Computed values

AlInSb₂ [Cm, #8], (010) in-plane biaxial strain of +1.5%
functional: GGA-PBEsol
calculated direct band gap: 0.226 eV

BiScS3, sheet
functional: GGA-PBE
calculated direct band gap: 2.150 eV

MnPS3 [C2/m], +2.25% uniaxial strain along [010]
functional: PBE0
calculated direct band gap: 3.767 eV
observed: unstrained MnPS3 (monoclinic, C2/m): band gap = 3.0 eV

orthorhombic GeS [Pnma], +2.4% biaxial strain in the (100) plane, other dimensions held
functional: HSE06@PBE
calculated direct band gap: 2.112 eV
observed: unstrained GeS (Pnma): smallest direct gap = 1.59 eV (single crystal, 295 K, photoreflectance)

Ti₂PbBaO₆ [I4mm, #107]
functional: GGA-PBEsol
calculated direct band gap: 2.012 eV

In2Ga3YN6 [P3m1], +1.5% biaxial strain in the (0001) plane, other dimensions held
functional: GGA-PBE
calculated direct band gap: 0.541 eV

Ga₃As₂Sb [I-4m2, #119]
functional: r²SCAN
calculated direct band gap: 0.424 eV

GaIn₂As₃ [P3m1, #156]
functional: HSE
calculated direct band gap: 0.163 eV

Al₂O₃ [R3m, #160]
functional: GGA-PBE
calculated direct band gap: 4.007 eV
observed: Al2O3 (hR10, R-3c): band gap = 8.7 eV (ceramic, >99% purity)

2H-GaP, ε_[0001] = -0.8%, uniaxial
functional: r²SCAN
calculated direct band gap: 1.662 eV
observed: GaP (P63mc): band gap = 2.19 eV (nanostructure, film, 10 K, photoluminescence excitation)

Ge₂TeSe [R3m, #160], (0001) in-plane biaxial strain of -1%
functional: r²SCAN
calculated direct band gap: 0.533 eV

MgHgS₂ [P3m1, #156]
functional: HSE06@PBE
calculated direct band gap: 1.748 eV

InBAsP [Pmn2₁, #31], (001) in-plane biaxial strain of -0.8%
functional: HSE06@PBE
calculated direct band gap: 0.857 eV

ScInO₃ [P6₃/mmc, #194]
functional: GLLB-SC
calculated direct band gap: 4.438 eV

Sn₂Si₃Ge₅ [I-4m2, #119], (001) in-plane biaxial strain of +2.4%
functional: HSE
calculated direct band gap: 0.471 eV

Zn₄S₃Se [P3m1, #156]
functional: GGA-PBEsol
calculated direct band gap: 1.466 eV

half-Heusler PtHfGe [F-43m, #216]
functional: DFT-LDA
remark: doubtful
calculated direct band gap: 1.352 eV

coesite (SiO₂)
functional: GGA-PBEsol
calculated direct band gap: 5.708 eV
observed: SiO2 (P42/mnm): optical gap = 8.75 eV (single crystal, 290 K, optical absorption threshold)

Ge2Bi2Te5 [R3m], +0.75% biaxial strain in the (0001) plane
functional: rev-vdW-DF2
calculated direct band gap: 0.334 eV

Mg7ZnO8 [P2/m], at 3 GPa
functional: PBE+D3(BJ)
calculated direct band gap: 3.906 eV

Cd₄SSeTe₂ [P3m1, #156]
functional: HSE
calculated direct band gap: 1.048 eV

GaYN₂ [P-4m2, #115], under uniaxial strain of +1.5% in the [001] direction, other dimensions fixed
functional: HSE06@PBE
calculated direct band gap: 2.722 eV

GaIn₃N₄ [Pm, #6], ε_[010] = +2%, uniaxial
functional: r²SCAN
calculated direct band gap: 0.351 eV

AlYBi₂O₆ [P4/mmm, #123]
functional: HSEsol
calculated direct band gap: 0.698 eV

Hf3N4 [Fd-3m]
functional: HSE06@PBE
calculated direct band gap: 2.185 eV
observed: Hf3N4 (I-43d): band gap = 2.05 eV (soft X-ray absorption and emission spectroscopy)

HfGeSi2O8 [Pmmm], +1.2% uniaxial strain along [100]
functional: HSE06@PBE
calculated direct band gap: 3.474 eV

Ge3Si13 [Pm], -1.5% biaxial strain in the (001) plane
functional: GFN1-xTB (tight binding)
calculated direct band gap: 0.232 eV

Ga₈Se₅S₃ [P3m1, #156], (0001) in-plane biaxial strain of -1%
functional: DFT-LDA
calculated direct band gap: 1.170 eV

Na₂O [Pn-3m, #224]
functional: HSE06@PBE
calculated direct band gap: 2.042 eV

HfGeTi₂O₈ [Pmm2, #25], [010]–[001] shear strain: +0.75%
functional: r²SCAN0
calculated direct band gap: 4.995 eV

AlGaO₃ [Cm, #8], (001) in-plane biaxial strain of +1.6%
functional: GLLB-SC
calculated direct band gap: 5.373 eV
observed: AlGaO3 (alloy, R-3c): band gap = 6.45 eV (film, XPS energy-loss onset)

4H-SnS₂ [P6₃mc, #186]
functional: HSEsol
calculated direct band gap: 2.181 eV
observed: SnS2 (CdI2 type (C6), P-3m1): smallest direct gap = 2.88 eV (direct transition, optical absorption)